| Crystal | Symmetry | Case | Method | Remark | Result | measured |
|---|---|---|---|---|---|---|
| SrAgP | P6<sub>3</sub>/mmc | - | HSE | - | theoretical minimum vertical gap between the valence and conduction bands 0.96 eV | - |
| YMoO<sub>3</sub> | Pnma | - | spin-polarised G₀W₀@HSE06 | - | E(lowest unoccupied d) − E<sub>CBM</sub> (G₀W₀/HSE06) 0.00 eV | - |
| La<sub>5</sub>Rh<sub>15</sub>B<sub>4</sub> | P4/mmm | - | r²SCAN | - | volumetric mass density 10.02 g cm⁻³; energy above the convex hull of competing phases 33 meV per atom; E<sub>coh</sub> per atom 5.92 eV atom⁻¹; Fermi-level density of states 0.76 per eV per atom | - |
| CuMnP<sub>2</sub>Se<sub>6</sub> | P1 | - | r2SCAN+rVV10 | - | formation energy from the elements -0.32 eV atom⁻¹ | - |
| BaZn<sub>2</sub>F<sub>6</sub> | P-31m | - | r²SCAN | - | bulk modulus 67 GPa | - |
| NaCl-type CaTe | - | - | r2SCAN+rVV10 | - | bulk modulus 42 GPa | bulk modulus 42 GPa (NaCl type, mean cation polyhedral modulus, equals crystal's by symmetry) |
| FeIr3 | Pm-3m | - | r²SCAN | - | bulk modulus 307 GPa | - |
| Ag<sub>2</sub>CdSiO<sub>4</sub> | I-4 | (301) surface plane | r²SCAN | - | specific surface energy 0.70 J m⁻² | - |
| LiMo<sub>8</sub>O<sub>12</sub>(PO<sub>4</sub>)<sub>8</sub> | P-1 | - | r2SCAN+U | - | atomic volume 13.5 Å^3/atom | - |
| TiTa<sub>2</sub>C<sub>3</sub> | P-3m1 | - | linear response in r2SCAN | - | r2SCAN electron-phonon coupling strength 0.67 | - |
| Al<sub>2</sub>SiSe | I-42d | - | AFQMC on cohesion (against r2SCAN) | - | change in cohesive energy on going from DFT to auxiliary-field QMC 0.06 eV atom⁻¹ | - |
| Sn<sub>3</sub>Se<sub>3</sub>S | P2<sub>1</sub>/m | - | r²SCAN | - | volumetric mass density 5.44 g cm⁻³; energy above the convex hull of competing phases 34 meV per atom; E<sub>coh</sub> per atom 3.33 eV atom⁻¹ | - |
| Gd<sub>4</sub>Te<sub>7</sub> | P-4m2 | - | r²SCAN | - | volumetric mass density 7.39 g cm⁻³; energy above the convex hull of competing phases 42 meV per atom; E<sub>coh</sub> per atom 4.38 eV atom⁻¹; Fermi-level density of states 0.10 per eV per atom | - |
| YAlSe<sub>3</sub> | Pm | light: 520, lifetime: 1, gap: HSE06, bands: semilocal, shift: -0.23 | HSE06, with r2SCAN's spin-orbit correction and a shift set by hand | with an input set by hand | theoretical band gap E<sub>g</sub> in the photovoltaic cell 2.14 eV | - |
| L12 LaPd3 | Pm-3m | - | r²SCAN | - | bulk modulus 119 GPa | - |
| Sr<sub>2</sub>MgTeO<sub>6</sub> | C2/m | (110) surface plane | r²SCAN | may be polar | specific surface energy 2.09 J m⁻² | - |
| BaRh<sub>2</sub>Ge<sub>2</sub> | P2<sub>1</sub>/c | - | r²SCAN | - | formation energy from the elements -0.81 eV atom⁻¹ | - |
| La2Co2O3Se2 | I4/mmm | - | r²SCAN | - | theoretical VBM–CBM gap 0.30 eV | optical gap 1.4 eV (powder, absorption onset) |
| 1T-ZrSe<sub>2</sub> | P-3m1 | - | r2SCAN+rVV10 | - | volumetric mass density 5.38 g cm⁻³; energy above the convex hull of competing phases -127 meV per atom; E<sub>coh</sub> per atom 5.36 eV atom⁻¹ | density 5.47 g/cm³, cohesive energy 5.09 eV per atom (heats of formation) |
| CsMnCrF<sub>6</sub> | Imma | - | r2SCAN+U | - | bulk modulus 51 GPa | - |
| LiCrVO<sub>4</sub> | Imma | - | r2SCAN+U | - | atomic volume 10.1 Å^3/atom | - |
| Y2NiSn6 | Amm2 | - | r²SCAN | - | total magnetic moment per atom 0.00 μB/atom | - |
| (C4H6O4)(CH4ON2) | C2/c | - | r2SCAN+rVV10 | - | bulk modulus 21 GPa | - |
| ErCoIn<sub>5</sub> | P4/mmm | (112) surface plane, no spin | r²SCAN | - | E<sub>vac</sub> − E<sub>F</sub> 4.22 eV | - |
| Ca<sub>3</sub>Ga<sub>2</sub>O<sub>6</sub> | P2<sub>1</sub>/c | (111) surface plane | r²SCAN | - | specific surface energy 0.80 J m⁻² | - |
| LaPd<sub>5</sub>Sb | P4/mmm | - | r2SCAN+rVV10 | - | elastic shear modulus 33 GPa; tensile modulus 90 GPa | - |
| C<sub>3</sub>N<sub>3</sub>Cl<sub>3</sub> | C2/c | (111) surface plane | r2SCAN+D4 | - | specific surface energy 0.11 J m⁻² | - |
| MgCd2S3 | Cmc21 | (100) surface | r²SCAN | - | valence band maximum below the vacuum level 6.63 eV | - |
| BeGeAs<sub>2</sub> | I-42d | - | AFQMC on cohesion (with the RPA's size correction) | - | cohesive energy from auxiliary-field quantum Monte Carlo 3.619 eV atom⁻¹; fraction of the cohesive energy due to electron correlation 46 % | - |
| Ba4SnS5 | Cm | - | r2SCAN+rVV10 | - | theoretical VBM–CBM gap 1.65 eV | - |
| FeSb<sub>2</sub>O<sub>6</sub> | P4<sub>2</sub>/mnm | - | r²SCAN | - | bulk modulus 191 GPa | - |
| TiNiH<sub>3</sub> | Cmcm | - | r²SCAN | - | total magnetic moment per atom 0.00 μB/atom | - |